DFT results

compound & space group & case & functional & remark & result & measured \\
\hline
TaCu & P4/nmm & - & PET-MAD-S 1.6 (machine-learned potential) & - & elastic constant C11 233.0 GPa; elastic constant C12 107.1 GPa; elastic constant C13 147.8 GPa; elastic constant C33 203.9 GPa; elastic constant C44 70.78 GPa & - \\
Ca3MgO4 & Pmmm, orthorhombic & neutral magnesium self-interstitial (Mg_i), 32 atoms per supercell, pure elements as reference & DFT-r2SCAN & doubtful & defect formation energy 5.4 eV & - \\
(010)-oriented HfVO4 surface & P21/c, monoclinic & 7.7 Å thin film & DFT-PBEsol & doubtful & surface energy 0.8 J/m² & - \\
(100)-oriented KIO2F2 surface & Pca21, orthorhombic & 4.1 Å thin film & r²SCAN+D4 & - & ionization potential 7.4 eV & - \\
Nb6AlSi2C3 & Cmcm, orthorhombic & - & DFT-PBEsol & - & calculated band gap 0.0 eV & - \\
V2MoGe2 & P4/mbm, tetragonal & - & DFT-HSE06 & - & bulk modulus 205 GPa & - \\
Pb8SeSTe6 & P-1 & - & rVV10 & doubtful: it includes the strain energy of another functional's geometry & energy of formation -0.4 eV per atom & - \\
(001)-oriented CoPt2 surface & I41/amd, tetragonal & 17.2 Å thin film & DFT-r2SCAN & - & surface energy 2.3 J/m² & - \\
(11-20)-oriented Zr3VIn2C2 surface & P3m1, trigonal & 6.5 Å thin film & DFT (LDA) & - & work function 3.6 eV & - \\
V2MoAl & P42/mmc & Re substituting for Mo, 1 in 8 & DFT-r2SCAN & - & substitution energy -0.7 eV & - \\
Pd8In2Bi & Cmmm, orthorhombic & - & r²SCAN+SOC & - & density of states within about 0.4 eV of the Fermi level 0.405 states/eV per atom & - \\
Mg2SeIBr & C2/m, monoclinic & - & PET-OMAD-S+D3(BJ) (machine-learned potential) & - & volume 24 Å³ per atom & - \\
VSi2 & P3212, trigonal & lead substitutional on vanadium (Pb_V), 1/9 substitution & DFT-r2SCAN & - & lattice constant a 4.587 Å; lattice constant c 6.509 Å; mean distance from the doped site to its 10 nearest neighbours 2.785 Å; change in volume per atom 5.993 % & - \\
BaSn2O3 & Imma, orthorhombic & - & DFT-HSE06 & - & calculated band gap 1.3 eV & - \\
FeVO4-IV & - & - & HISS & not the ground state & largest spin moment on one atom 4.144 μB & FeVO4 (P-1): ordered moment 4.51 μB (for Fe, the largest of three sites, along the ellipse's major axis, at 2 K, by neutron diffraction) \\
CaIn2As2O7 & R32, rhombohedral & iridium substitutional on arsenic (Ir_As), 1/6 substitution & DFT-PBEsol & doubtful & substitution energy 4.3 eV & - \\
GaB2P3 & Cm, monoclinic & neutral vacancy on the boron sublattice (V_B) (site 4 of 4), 24 atoms per supercell, pure elements as reference & SevenNet-0+D3(BJ) (machine-learned potential) & doubtful: the cell, or its vacuum, may be too small for this result & defect formation energy 1.7 eV & - \\
K4HClBr2 & P2/m & neutral Br vacancy (site 2 of 2), 32-atom cell & DFT-r2SCAN & - & calculated widest gap near the Fermi level 2.735 eV; calculated gap between filled and empty levels 0.738 eV & - \\
Zr3InC & C2/m & (110) surface, 8.4 Å film & DFT-r2SCAN & - & density of states within about 0.2 eV of the Fermi level 0.750 states/eV per atom & - \\
AgCuAu2Sn2 & Cmme & (110) surface, 5.3 Å film & HISS & - & density of states within about 0.2 eV of the Fermi level 0.291 states/eV per atom & - \\
Au3Zn8 & C2/m, monoclinic & - & DFT-HSE06 & - & density of states within about 0.4 eV of the Fermi level 0.181 states/eV per atom & - \\
ZrSn2SSe5 & Cm, monoclinic & neutral sulfur antisite on the tin site (S_Sn) (next to 2 S and 4 Se), 27 atoms per supercell, pure elements as reference & SG4 & doubtful: it includes the strain energy of another functional's geometry & defect formation energy 2.3 eV & - \\
SbAs2Se6 & C2/c, monoclinic & - & DFT-r2SCAN & - & density of states within about 0.4 eV of the Fermi level 0.307 states/eV per atom & - \\
(11-20)-oriented KN3 surface & R-3m, rhombohedral & 4.1 Å thin film & SCAN+rVV10 & - & calculated band gap 4.6 eV & - \\
16H polytype of CdI2 & P63mc, hexagonal & - & HSE12s & - & calculated band gap 3.3 eV & CdI2 (phase not stated): band gap 3.5 eV \\
(10-11)-oriented BaGa2Ge2 surface & P-3m1, trigonal & 10.0 Å thin film & DFT-r2SCAN & - & mean distance to the nearest neighbour 2.654 Å; distance between the film's outermost nuclei 7.573 Å; shortest distance between two atoms 2.415 Å & - \\
In4Sn & P4/nbm & (101) surface, 9.2 Å film & DFT-r2SCAN & - & surface energy 0.4 J/m² & - \\
Mg2Ir5ZnB2 & P4/mbm, tetragonal & platinum substitutional on iridium (Pt_Ir) (14-fold site), 1/20 substitution & DFT-PBEsol & doubtful & substitution energy -0.5 eV & - \\
BaSnO3 & Imma, orthorhombic & sodium substitutional on barium (Na_Ba), 1/6 substitution & PET-OMat-S (machine-learned potential) & doubtful & substitution energy 4.6 eV & - \\
Zr2PdNi2 & - & (100)-oriented film, approximately 10 Å thick, indexed in the ordered unit cell, with Cu on the outermost Ni sites & DFT-HSE06 & - & calculated band gap 0.0 eV & - \\
Sc4As2PS & Imma, orthorhombic & - & DFT-PBEsol & - & energy of formation -1.6 eV per atom & - \\
Cd2Zn3S2Te3 & R3m, rhombohedral & neutral vacancy on the sulfur sublattice (V_S) (next to 1 Cd and 3 Zn), 30 atoms per supercell, pure elements as reference & DFT-HSE06 & - & defect formation energy 2.6 eV & - \\